Benchmark for Nd4S3Br6 (C2/c)

Density
- calculated, r2SCAN+rVV10: 5.32 g/cm³
- experiment: 5.35 g/cm³ (single crystal, measured density)

Volume
- calculated, r2SCAN+rVV10: 27.66 Å³/atom
- experiment: 27.52 Å³/atom (diffraction)